Computed values

PBE+D3(BJ) predicts that a Sn_{Ga} center in ordered In₀.₅Ga₀.₅Se (P6₃mc) (biaxial ε∥ = -1.5% on (0001), doping level 1/8) has a calculated energy of the lowest unoccupied state relative to the highest occupied state of 0.000 eV.

DFT (PBE) predicts that the (100) surface of AgCuIn₄ (I422) (13.7 Å thick film) has a density of electronic states g(E) within roughly 0.2 eV on either side of the Fermi level of 0.450 states/eV per atom.

DFT (PBEsol) predicts that a Ti_{Sr}⁰ center in cubic perovskite SrTiO₃ (35-atom simulation cell, with respect to the elemental phases) has an E_f of 5.0 eV.

RPBE predicts that a Si_{Ni}⁰ center in PtNiSi₂ (Pmc2₁) (32-atom simulation cell, with respect to the elemental phases) (remark: doubtful: it includes the strain energy of another functional's geometry) has an E_f of 3.3 eV.

DFT-LDA predicts that the (110) surface of CsBrF (I4/mmm) (6.1 Å thick film) (remark: doubtful: it includes the strain energy of another functional's geometry) has an E_surf of 0.2 J m⁻².

PET-OMat-S+D3(BJ) (machine-learned potential) predicts that a two-dimensional crystal of ordered GaSe₀.₅S₀.₅ (P6₃mc) (3-layer-thick film) has an energy of cleavage of 0.3 J m⁻².

DFT (PBE) predicts that Li4Zn4AsP3 (P-43m) has a CBM effective mass of 0.25 m₀.

DFT (PBE) predicts that the (110) surface of Li₂GaPTe (P4/mmm) (10.1 Å thick film) has a workfunction of 4.5 eV.

PET-OMat-S+D3(BJ) (machine-learned potential) predicts that Ca6N2SbAs (Fm-3m) has a volume per atom of 22 Å^3/atom.

r2SCAN meta-GGA gives the (100) surface of MoIrCuAl₆ (I4mm) (6.0 Å thick film) a workfunction of 4.4 eV.

DFT (PBE) predicts that the (100) surface of In₂AlAs₃ (I4̄m2) (4.3 Å thick film) has an E_vac − E_VBM of 5.2 eV.

DFT (PBEsol) gives the (010) surface of WIrO₄ (Cmmm) (6.7 Å thick film) a mean NN distance of 1.966 Å, a separation of the film's two opposite outermost atomic planes of 6.014 Å and a minimum interatomic distance of 1.945 Å.

DFT (PBE) predicts that a v_{Co}⁰ center (next to 6 Co, 1 Ge and 6 Si) in ordered CoGe₀.₂₅Si₀.₇₅ (R3) (cell size N_atoms = 32) has an average outward relaxation of the first-neighbor shell around the defect of -0.032 Å and a maximum host-atom displacement of 0.122 Å.

DFT (PBEsol) predicts that TiGeSi (F222) has a density of electronic states g(E) within roughly 0.2 eV on either side of the Fermi level of 0.361 states/eV per atom.

DFT (PBEsol) gives the (110) surface of TiRuO₄ (I4₁md) (4.6 Å thick film) an electron affinity χ of 6.1 eV.

DFT (PBE) predicts that the (101̄0) surface of wurtzite GaN (P6₃mc) (11.2 Å thick film) has an electron affinity χ of 4.2 eV. When it is measured, the electron affinity is 4.06 eV ((10-10) face, scanning tunnelling spectroscopy in vacuum).